{"formula": "hexagonal CW", "sg": "P63/mmc, no. 194", "xc": "r²SCAN", "volume per atom [Å3/atom]": 10.2, "experiment": "CW (P-6m2): volume = 10.32 Å³/atom (diffraction)"}